Simulation summary

When rhombohedral AgNCO (space group R-3) (4 GPa) is calculated with r2SCAN+SOC, the volume is 14.6 Å^3/atom. In experiments on AgNCO (R-3) at ambient pressure, the volume is 16.27 Å³/atom (diffraction).

We ran GGA-PBEsol on trigonal Sc$_2$InAl$_3$N$_6$ (space group P-3m1) ((0001) in-plane biaxial strain of +1.6%) and found that its volume is 10.2 Å^3/atom.